Formula	Space group	System	Theory	Remark	Result	measured
Co3Fe2Mn	P4/mmm, No. 123	-	HSE03	-	lowest zone-center optical phonon frequency (negative if imaginary) 151.4 cm⁻¹	-
ZrAg3NaTe4	P-43m, No. 215	-	AK13	-	direction-averaged optical dielectric constant 5.378; mean long-wavelength refractive index 2.319; ne − no 0.000	-
stannite Cu2ZnGeSe4	I-42m	-3.6% uniaxial strain along [100]	GGA-PBEsol	-	lowest zone-center optical phonon frequency (negative if imaginary) 58.07 cm⁻¹	-
Ba2SH2	P-3m1	at 6 GPa	HSE	-	computed E_gap 3.0 eV	-
Li2O	Fm-3m	+1.6% biaxial strain in the (110) plane	r²SCAN+D3(BJ)-ATM	-	computed E_gap 5.7 eV	unstrained Li2O (Fm-3m): optical gap 6.6 eV (optical absorption)
CdPt3	Pm-3m, No. 221	(001)-plane biaxial strain: -1.6%	HSE	-	volume per atom 16 Å³ per atom	-
MoTiS4	R3m, No. 160	uniaxial strain ε = -2.4% along [1-100]	GFN1-xTB (tight binding)	doubtful: it relaxed to a cell whose proportions differ from the given one's by over 8%	volume per atom 17 Å³ per atom	-
Ag4Zr2Se3S3	Cm	-	PBEsol0+SOC	-	volume per atom 22 Å³ per atom	-
Hf3Si5	P-62m, No. 189	-	r²SCAN	-	E_f -0.4 eV atom⁻¹	-
Na2GeN2	I4/mmm, No. 139	(100)-plane biaxial strain: +0.75%	GGA-PBEsol	-	lowest zone-center optical phonon frequency (negative if imaginary) 97.14 cm⁻¹	-
K2Ca2AsP	P-4m2	-	HSE	-	computed E_gap 2.1 eV	-
PtSr2Se	R-3m, No. 166	-	GGA-PBEsol	-	volume per atom 29 Å³ per atom	-
GeNb3C3Sn	Amm2	-	GGA-PBEsol	-	elastic Debye temperature θD 278.5 K	-
ZnNiZrSc	P4mm, No. 99	-	HSE	-	volume per atom 17 Å³ per atom	-
CoRhMo2	Pmmm, No. 47	+3.6% [001] uniaxial strain, lateral dimensions fixed	r²SCAN+SOC	-	average DOS within approximately ±0.2 eV of the Fermi level 0.608 states/eV per atom; average Fermi velocity 4.668 10⁵ m/s	-
ordered Pd4Te0.5S0.5	P-4, No. 81	-	r²SCAN	-	lowest zone-center optical phonon frequency (negative if imaginary) 61.13 cm⁻¹	-